Simulation summary

Calculations on cubic FeTl2LiF6 [Fm-3m] with TASK yield a computed largest spacing between adjacent energy levels near the Fermi level of 2.672 eV and a computed energy gap between occupied and unoccupied states of 2.672 eV. Calculations on a neutral Si_Sn center (site 1 of 2) in orthorhombic Si3Ge2Sn [Pmm2] (calculated in a cell of 24 atoms) with HSE12+SOC yield a computed largest spacing between adjacent energy levels near the Fermi level of 0.928 eV and a computed energy gap between occupied and unoccupied states of 0.928 eV. Calculations on AuHS [Aem2] with r2SCANh yield a computed largest spacing between adjacent energy levels near the Fermi level of 2.648 eV and a computed energy gap between occupied and unoccupied states of 2.648 eV. With r2SCAN, we obtain for a neutral H interstitial in Rb2CdZn2O4 [C2/m] (36-atom cell) a computed largest spacing between adjacent energy levels near the Fermi level of 1.694 eV and a computed energy gap between occupied and unoccupied states of 0.000 eV. Calculations on orthorhombic CoRb2Se2 [Ibam] with HSE06 (remark: not the ground state) yield a computed largest spacing between adjacent energy levels near the Fermi level of 2.536 eV, a computed energy gap between occupied and unoccupied states of 2.536 eV and a max. atomic spin moment m_s of 2.562 Bohr magnetons. Calculations on Cd5SeTe4 [I-4m2] with HSE06 yield a computed largest spacing between adjacent energy levels near the Fermi level of 1.410 eV and a computed energy gap between occupied and unoccupied states of 1.410 eV. Experiment gives Cd5SeTe4 (alloy, F-43m) a band gap of 1.43 eV (photoluminescence). Calculations on a P_N center (site 1 of 3) in orthorhombic TiMg2SiN4 [Pmn21] (1 out of 16) with PBEsol yield a computed largest spacing between adjacent energy levels near the Fermi level of 1.566 eV and a computed energy gap between occupied and unoccupied states of 1.566 eV. With r2SCAN+D3(BJ), we obtain for a neutral O interstitial in CaSO4 [I41/a] (24-atom cell) a computed largest spacing between adjacent energy levels near the Fermi level of 5.333 eV and a computed energy gap between occupied and unoccupied states of 5.333 eV. With AM05, we obtain for a neutral V_Pb center (next to 6 Te) in monoclinic CdPb4STe4 [C2/m] (calculated in a cell of 30 atoms) (remark: doubtful: the moment doesn't fit the electron count, so bands are partly filled on this k-mesh) a computed largest spacing between adjacent energy levels near the Fermi level of 0.714 eV and a computed energy gap between occupied and unoccupied states of 0.000 eV. With PBE0-1/3, we obtain for a Cd_Al center (5-fold site) in andalusite (Al2SiO5) (1 out of 8) a computed largest spacing between adjacent energy levels near the Fermi level of 5.013 eV, a computed energy gap between occupied and unoccupied states of 2.589 eV, a net spin magnetization integrated over the cell of 1 Bohr magnetons and a max. atomic spin moment m_s of 0.280 Bohr magnetons. In experiments on undoped Al2SiO5 (andalusite, Pnnm), the band gap is 9.2 eV (300 K, normal-incidence specular reflectance). Calculations on a Br_Cl center (site 2 of 2) in tetragonal TaFr2OCl5 [I4mm] (1 out of 20) with HISS yield a computed largest spacing between adjacent energy levels near the Fermi level of 4.683 eV and a computed energy gap between occupied and unoccupied states of 4.683 eV. Calculations on a Fe_Ni center in orthorhombic nickel(II) fluoride (NiF2) [Cmmm] (1 out of 8) with PBEsol+U yield a computed largest spacing between adjacent energy levels near the Fermi level of 1.802 eV and a computed energy gap between occupied and unoccupied states of 1.774 eV. Measurements on undoped NiF2 (P42/mnm) find a band gap of 9.0 eV. Calculations on a neutral Cu-on-S antisite (5-fold site) in KThCuS3 [Cmcm] (36-atom cell) with HSE06 yield a computed largest spacing between adjacent energy levels near the Fermi level of 1.591 eV, a computed energy gap between occupied and unoccupied states of 0.799 eV, a net spin magnetization integrated over the cell of 1 Bohr magnetons and a max. atomic spin moment m_s of 0.087 Bohr magnetons. When undoped KThCuS3 (Cmcm) is measured, the band gap is 2.95 eV (optical measurement). With WC, we obtain for a P_C center in monoclinic cadmium oxalate (CdC2O4) [P21/c] (1 out of 8) a computed largest spacing between adjacent energy levels near the Fermi level of 2.407 eV and a computed energy gap between occupied and unoccupied states of 0.684 eV. With PBEsol, we obtain for orthorhombic ordered CdS0.125Se0.25Te0.625 [Pmm2] a computed largest spacing between adjacent energy levels near the Fermi level of 0.305 eV and a computed energy gap between occupied and unoccupied states of 0.305 eV. With PBEsol+U, we obtain for wurtzite ZnSe [P63mc] a computed largest spacing between adjacent energy levels near the Fermi level of 1.605 eV and a computed energy gap between occupied and unoccupied states of 1.605 eV. When it is measured, the band gap is 2.8 eV (wurtzite, 300 K, direct). Calculations on a neutral O vacancy (4-fold site) in Sr2InSbO6 [C2/m] (30-atom cell) with DSH yield a computed largest spacing between adjacent energy levels near the Fermi level of 3.424 eV and a computed energy gap between occupied and unoccupied states of 3.424 eV. Experiment gives undoped Sr2InSbO6 (P21/c) a band gap of 4.2 eV (powder, diffuse reflectance). Calculations on a Pt_Mg center in pyrite-type magnesium peroxide (doped with 6.25% platinum) with TPSS (remark: doubtful: the cell's symmetry or starting geometry may have kept it from a lower structure) yield a computed largest spacing between adjacent energy levels near the Fermi level of 1.412 eV and a computed energy gap between occupied and unoccupied states of 1.150 eV. In experiments on MgO2 (Pa-3), the optical gap is 4.41 eV (nanostructure, UV-Vis absorption). Calculations on a Sb_Bi center in tetragonal BiMgRb [P4/nmm] (1 out of 8) with GW (G0W0@r2SCAN) yield a computed largest spacing between adjacent energy levels near the Fermi level of 0.980 eV and a computed energy gap between occupied and unoccupied states of 0.980 eV. Calculations on an In_Si center (site 1 of 2) in two-layer pseudowollastonite (calcium metasilicate) (1 out of 6) with r2SCAN yield a computed largest spacing between adjacent energy levels near the Fermi level of 3.988 eV and a computed energy gap between occupied and unoccupied states of 0.000 eV. With r2SCAN, we obtain for a neutral Ba_i center in monoclinic ScBaAsO5 [C2/c] (calculated in a cell of 32 atoms) a computed largest spacing between adjacent energy levels near the Fermi level of 3.011 eV and a computed energy gap between occupied and unoccupied states of 3.011 eV. With r2SCANh, we obtain for Sb substituting for Bi (site 2 of 2) in BiTaO4 [P-1] (1 in 4) a computed largest spacing between adjacent energy levels near the Fermi level of 4.023 eV and a computed energy gap between occupied and unoccupied states of 4.023 eV. Experimentally, undoped BiTaO4 (P-1) has a band gap of 2.77 eV (powder, UV-visible diffuse reflectance). With HSE06, we obtain for a Cl_S center (site 2 of 3) in monoclinic Pb7S3Se4 [Cm] (1 out of 9) a computed largest spacing between adjacent energy levels near the Fermi level of 0.737 eV and a computed energy gap between occupied and unoccupied states of 0.000 eV. With r2SCAN, we obtain for a S_O center (4-fold site) in orthorhombic calcium titanate (CaTiO3) [Imma] (1 out of 24) a computed largest spacing between adjacent energy levels near the Fermi level of 2.130 eV and a computed energy gap between occupied and unoccupied states of 2.130 eV. Experimentally, undoped CaTiO3 (Pnma) has a band gap of 3.6 eV (approximate). Calculations on a Sb_S center (site 1 of 2) in rhombohedral AlGaS3 [R32] (1 out of 24) with CAM-B3LYP yield a computed largest spacing between adjacent energy levels near the Fermi level of 3.591 eV, a computed energy gap between occupied and unoccupied states of 3.591 eV, a net spin magnetization integrated over the cell of 1 Bohr magnetons and a max. atomic spin moment m_s of 0.425 Bohr magnetons. With PBEsol, we obtain for a neutral V_Fr center in cubic MnRbFrF6 [F-43m] (calculated in a cell of 36 atoms) a computed largest spacing between adjacent energy levels near the Fermi level of 2.273 eV and a computed energy gap between occupied and unoccupied states of 0.000 eV. With HSE06, we obtain for Mn substituting for Cu (site 2 of 2) in BaCu3O4 [Cmmm] (1 in 12) (remark: doubtful) a computed largest spacing between adjacent energy levels near the Fermi level of 2.008 eV, a computed energy gap between occupied and unoccupied states of 0.000 eV, a net spin magnetization integrated over the cell of 8 Bohr magnetons and a max. atomic spin moment m_s of 3.902 Bohr magnetons. Calculations on an Ag_Si center in hexagonal diamond silicon (1 out of 48) with HSE06 (remark: doubtful) yield a computed largest spacing between adjacent energy levels near the Fermi level of 0.251 eV and a net spin magnetization integrated over the cell of 1 Bohr magnetons. As measured, undoped Si (4-layer polytype, P63/mmc) has a band gap of 1.2 eV (optical transmission). Calculations on rhombohedral AlZn3ScO6 [R3m] with HSE06 yield a computed largest spacing between adjacent energy levels near the Fermi level of 3.912 eV and a computed energy gap between occupied and unoccupied states of 3.912 eV. With r2SCAN, we obtain for a Cu_Cd center (site 2 of 2) in trigonal ZnHgCdTe3 [P3m1] (1 out of 8) a computed largest spacing between adjacent energy levels near the Fermi level of 0.465 eV and a computed energy gap between occupied and unoccupied states of 0.000 eV. Calculations on a N_S center (site 1 of 6) in trigonal TiZrHfS6 [P3m1] (1 out of 24) with HSE06+D3(BJ) (remark: doubtful) yield a computed largest spacing between adjacent energy levels near the Fermi level of 0.728 eV, a net spin magnetization integrated over the cell of 0.500 Bohr magnetons and a max. atomic spin moment m_s of 0.111 Bohr magnetons. With HISS, we obtain for a neutral Mg_Cl center (next to 2 Mg and 1 Mn) in a sheet of MnMg2Cl6 (calculated in a cell of 27 atoms) a computed largest spacing between adjacent energy levels near the Fermi level of 1.931 eV, a computed energy gap between occupied and unoccupied states of 1.541 eV, a net spin magnetization integrated over the cell of 16 Bohr magnetons and a max. atomic spin moment m_s of 4.741 Bohr magnetons.